compound & space group & system & theory & remark & result & lab value \\
\hline
Cu3 La2 Si1 & No. 194 & - & HSE06 & - & calculated energy gap 0.00 eV & - \\
(101) Ni2 Si2 Sr1 surface & No. 139 & t$_{film}$ = 11.2 Å & HISS & doubtful: it includes the strain energy of another functional's geometry & surface formation energy 1.12 J/m2 & - \\
Ga4 Ir2 Sc1 & No. 166 & - & r2SCAN+rVV10 & - & near-Fermi-level density of states (DOS, window half-width ≈ 0.4 eV) 0.417 states/eV per atom & - \\
hexagonal MnCoGe & - & Bi incorporated on the Mn sublattice, 1 out of 12 & GGA-PBEsol & doubtful: it relaxed to a cell whose proportions differ from the given one's by over 8% & ΔE$_{sub}$ 3.75 eV & - \\
Cu2 Sb1 Ti1 & No. 123 & Ge incorporated on the Sb sublattice, 1 out of 8 & HSE06 & - & ΔE$_{sub}$ -0.22 eV & - \\
Hf4 S1 Se3 Te4 & No. 6 & Ta incorporated on the Hf sublattice (site 3 of 4), 1 out of 8 & r2SCAN+D3(BJ) & - & unit-cell edge length a 6.590 angstrom; unit-cell parameter b 3.811 angstrom; unit cell dimension c 13.12 angstrom; average of the 6 shortest interatomic distances from the doping site 2.679 angstrom; ΔV$_{atom}$/V$_{atom}$ -2.063 % & - \\
Na3LiS4 & C222 & - & GGA-PBEsol & - & cell volume per atom 26.1 Å3/atom & - \\
Pd2 Se3 Sn1 Te3 & No. 8 & neutral missing Te atom (5-fold site), 27-atom supercell, elemental reference states & GGA-PBEsol & - & defect formation enthalpy ΔH$_f$ 0.67 eV & - \\
As1 Au3 Ba6 Sb2 & No. 71 & - & r²SCAN & doubtful & hole eff. mass (directional harmonic avg.) 0.569 m_0 & - \\
Co4PdAl5 & P4/mmm & (110) surface, 4.0 Å film & r²SCAN & doubtful & near-Fermi-level density of states (DOS, window half-width ≈ 0.2 eV) 0.932 states/eV per atom & - \\
Co1 Pt1 & No. 129 & - & GGA-PBEsol & - & polycrystalline longitudinal elastic wave velocity v$_l$ 5.016 km s⁻¹; transverse elastic wave velocity in the polycrystal 2.656 km s⁻¹; θ$_D$^el 376.8 K & - \\
Al5 Cu1 Ni6 & No. 12 & Fe incorporated on the Ni sublattice (next to 7 Al, 1 Cu and 6 Ni), 1 out of 12 & HSEsol+SOC & - & near-Fermi-level density of states (DOS, window half-width ≈ 0.4 eV) 0.365 states/eV per atom & - \\
In1 Sb1 Se3 & No. 62 & - & GGA-PBEsol & - & unit-cell edge length a 9.740 angstrom; unit-cell parameter b 4.011 angstrom; unit cell dimension c 13.55 angstrom; density 5.939 g/cm3; average distance from each atom to its closest neighbor 2.677 angstrom; closest atom–atom distance 2.663 angstrom & a = 9.43 Å (on the paper's own axes); In1 Sb1 Se3 (α, orthorhombic): density = 6.16 g/cm³ \\
Pt2 S1 Se5 Ti1 & No. 156 & neutral missing Pt atom (next to 6 Se), periodic cell with 36 atoms & optPBE-vdW & - & near-Fermi-level density of states (DOS, window half-width ≈ 0.4 eV) 0.317 states/eV per atom & - \\
Na6CdGe2 & C2/m & Al substituting for Cd, 1 in 4 & LDA & - & near-Fermi-level density of states (DOS, window half-width ≈ 0.4 eV) 0.229 states/eV per atom & - \\
ordered Sn$_{0.25}$Si$_{0.75}$ & No. 156 & Ge incorporated on the Si sublattice (site 3 of 9), 1 out of 27 & LDA & - & near-Fermi-level density of states (DOS, window half-width ≈ 0.4 eV) 0.122 states/eV per atom & - \\
(100) Mo1 Ni5 surface & No. 65 & t$_{film}$ = 5.3 Å & GGA-PBEsol & - & surface formation energy 2.84 J/m2 & - \\
Rb4Hg2O & C2/m & (110) surface, 12.3 Å film & r²SCAN & - & near-Fermi-level density of states (DOS, window half-width ≈ 0.2 eV) 0.439 states/eV per atom & - \\
C1 Hf4 N4 Ti1 & No. 87 & neutral native N interstitial, 30-atom supercell, elemental reference states & GGA-PBEsol & - & defect formation enthalpy ΔH$_f$ 2.67 eV & - \\
y-yttrium pyrosilicate & - & S incorporated on the O sublattice (site 5 of 5), 1 out of 28 & HSE06 & - & ΔE$_{sub}$ 3.78 eV & - \\
(110) Ag1 Cs2 F6 Rh1 surface & No. 225 & t$_{film}$ = 12.4 Å & GGA-PBEsol & - & electron affinity (EA) 4.27 eV & - \\
Ni2ZnPb4 & C2/m & - & HSE06 & - & calculated energy gap 0.00 eV & - \\
Cu1 O1 Se1 Y1 & No. 129 & Li incorporated on the Cu sublattice, 1 out of 8 & GGA-PBEsol & - & ΔE$_{sub}$ -1.78 eV & - \\
ordered Hf$_{0.2}$Ti$_{0.8}$S$_2$ & No. 164 & neutral missing S atom (site 5 of 5), 45-atom supercell, elemental reference states & rev-vdW-DF2 & doubtful: it includes the strain energy of another functional's geometry & defect formation enthalpy ΔH$_f$ 4.04 eV & - \\